Experimentally, As2Se3 (P21/c) has a volume of 25.93 Å³/atom (diffraction). We ran r2SCAN+D4 on As2Se3 (#164) and found that its cell volume per atom is 23.4 A^3/atom.
Experimentally, Ge (Fd-3m) has a volume of 22.64 Å³/atom (298 K, diffraction). When Ge (#139) is calculated with PET-MAD-S 1.6 (machine-learned potential) (remark: doubtful: it relaxed to a cell whose proportions differ from the given one's by over 8%), the cell volume per atom is 19.0 A^3/atom.